DFT results

Mg2Pt3O8 (#166); HSE06; calculated minimum direct band gap 3.57 eV
BAs (R3m); HSE06; calculated minimum direct band gap 3.33 eV; calculated band gap with SOC 1.76 eV [lab value: BAs (F-43m): smallest direct gap = 4.12 eV (298 K, ellipsometry); BAs (cubic (zinc blende), F-43m): band gap = 1.82 eV (single crystal, 300 K, UV-visible absorption)]
BeMoN2 (#186); HSE06; calculated minimum direct band gap 1.91 eV
Na2ZnTiSe4 (I-42m); HSE06; calculated minimum direct band gap 2.46 eV
Ga2GeTe (#115); HSE06; calculated minimum direct band gap 1.19 eV
Ca5Pb2O8 (#71); HSE06; calculated minimum direct band gap 3.00 eV; theoretical density 5.36 g/cm³; energy relative to the most stable decomposition products 69 meV/atom
Zn2PCl (#122); HSE06; calculated minimum direct band gap 3.09 eV
MnHf2O5 (Cmcm); HSE06; calculated minimum direct band gap 4.65 eV; theoretical density 7.43 g/cm³; energy relative to the most stable decomposition products 20 meV/atom
ZnAlBO4 (#62); r²SCANh; calculated minimum direct band gap 6.08 eV; theoretical density 4.56 g/cm³; energy relative to the most stable decomposition products 40 meV/atom
Mo3Sb5Te2 (#139); HSE06; calculated minimum direct band gap 1.33 eV; calculated band gap with SOC 1.12 eV
Ca2MoO4 (#55); HSE06; calculated minimum direct band gap 1.92 eV; theoretical density 4.51 g/cm³; energy relative to the most stable decomposition products 35 meV/atom
Mg2CdB30C6N24 (#147); HSE06; calculated minimum direct band gap 2.16 eV; calculated band gap with SOC 1.83 eV